## wurtzite-stannite copper cadmium germanium sulfide in Pmn2₁
DFT (PBE) results
lattice constant a: 7.769 Å
lattice constant b: 6.613 Å
c: 6.350 Å
lab value: a = 7.702, b = 6.549, c = 6.293 Å (orthorhombic wurtzite-like, diffraction, on the paper's own axes)

## T′-phase neodymium cuprate
r2SCAN+U results
volume per atom: 13.7 Å³/atom
lab value: volume = 13.53 Å³/atom (diffraction)

## Bi2Ga4O9 in Pbam
revTPSS results
volume per atom: 13.2 Å³/atom
lab value: volume = 13.00 Å³/atom (diffraction)

## Ba₄Cu₃Ge₂₀ in Pm3̄n
SCAN results
volume per atom: 22.3 Å³/atom
lab value: volume = 22.53 Å³/atom (diffraction)

## rock-salt RbF in Fm-3m
r2SCANh results
θD: 227 K
lab value: Debye temperature = 228 K

## beta-cadmium diphosphide
r2SCAN0 results
computed band gap Eg: 2.92 eV
lab value: band gap = 2.02 eV (single crystal, 293 K)

## hexagonal perovskite Ba₅Nb₄O₁₅
B3LYP results
E_f: -3.19 eV per atom

## yttrium platinum antimonide in F4̄3m, on the r2SCAN structure
DD-r2SCANH results
computed smallest valence-to-conduction band separation at the same k-point: 0.68 eV
lab value: band gap = 0.16 eV (high-temperature resistivity)

## tantalum pentachloride in C2/m
vdW-DF2 results
lattice constant a: 18.698 Å
lattice constant b: 18.294 Å
c: 5.968 Å
β: 90.55 degrees

## O3-LCO
MS2 results
lattice constant a: 2.806 Å
c: 13.969 Å
lab value: a = 2.817, c = 14.045 Å (layered rhombohedral)

## 3R-zirconium dichloride in R3m
PET-OMATPES (a learned potential that was trained on r2SCAN), at its own relaxed structure and not DFT's results
volume per atom: 22.5 Å³/atom
lab value: volume = 21.33 Å³/atom (diffraction)

## rocksalt sodium fluoride in Fm3̄m
RPBE results
computed band gap Eg: 6.03 eV
lab value: optical gap = 10.6 eV (lowest absorption peak)

## pyrophanite (MnTiO3) in R-3
r2SCAN0 results
computed smallest valence-to-conduction band separation at the same k-point: 4.92 eV

## nickelphosphide (trinickel phosphide)
DFT (PBE) results
volume per atom: 11.0 Å³/atom
lab value: volume = 10.98 Å³/atom (diffraction)

## stephanite (Ag₅SbS₄), on the r2SCAN structure
mBJ results
computed band gap Eg: 1.43 eV
lab value: band gap = 1.6 eV (stephanite)

## antifluorite sodium selenide
r2SCAN meta-GGA results
E_f: -1.27 eV per atom
lab value: formation enthalpy = -342 kJ/mol (298 K, thermochemical tables)

## NaCl-type yttrium antimonide
SCAN results
E_f: -1.29 eV per atom
lab value: formation enthalpy = -53 kcal/mol, or -1.15 eV/atom (NaCl type)

## Cs₃Nb₂AsSe₁₁ in Cc
r2SCAN+D3 results
volume per atom: 31.4 Å³/atom
lab value: volume = 31.08 Å³/atom (diffraction)

## rock-salt CoO in Fm-3m
PBE+U results
spin magnetic moment μS on the cobalt atom: 2.55 Bohr magnetons
lab value: ordered moment = 3.8 μB (rock salt, for Co)

## tetragonal BTO
HSE06 hybrid DFT results
volume per atom: 12.9 Å³/atom
lab value: volume = 12.86 Å³/atom (diffraction)

## scheelite-type strontium molybdate
r2SCANh results
static dielectric constant κ: 9.0
lab value: static permittivity = 9.49 (ceramic, microwave frequency)

## B2 ScAu
r2SCAN+rVV10 results
cohesive energy E_coh: 4.86 eV per atom

## GaBr3 in P21/c
BLYP results
remark: it relaxed far from the starting structure
volume per atom: 171.9 Å³/atom
lab value: volume = 32.76 Å³/atom (diffraction)

## HoRh in Pm3̄m
BLYP results
remark: 4f moments left out
net spin moment: 0.00 μB per atom

## tetragonal Na3PS4 in P-421c
r2SCAN meta-GGA results
maximum Gamma-point phonon wavenumber with the LO-TO correction: 558 1/cm

## KV₄O₁₀ in Cmcm
r2SCAN+rVV10 results
remark: the same as without the splitting, since it is a metal in r²SCAN+rVV10
maximum Gamma-point phonon wavenumber with the LO-TO correction: 1081 1/cm

## PtHg in P4/mmm
HSE06+D3 results
θD: 218 K
lab value: PtHg (tetragonal, P4/mmm): Debye temperature = 206 K (199Hg Mössbauer recoil-free fraction)

## Na₂CdGe₂S₆ in Cc
SCAN results
E_f: -0.81 eV per atom

## Bi₂I₄O₁₃ in P2₁2₁2₁
r2SCANh results
lattice constant a: 5.760 Å
lattice constant b: 12.361 Å
c: 16.889 Å
lab value: a = 5.683, b = 12.394, c = 16.849 Å (163 K, diffraction, on the paper's own axes)

## rhombohedral cuprous ferrite
r2SCAN+D3 results
volume per atom: 11.2 Å³/atom
lab value: volume = 11.41 Å³/atom (diffraction)

## skutterudite rhodium triarsenide
vdW-DF3-opt2 results
lattice constant a: 8.526 Å
lab value: a = 8.445 Å (skutterudite)

## double perovskite barium magnesium tungstate in Fm3̄m
optB88-vdW results
computed band gap Eg: 2.89 eV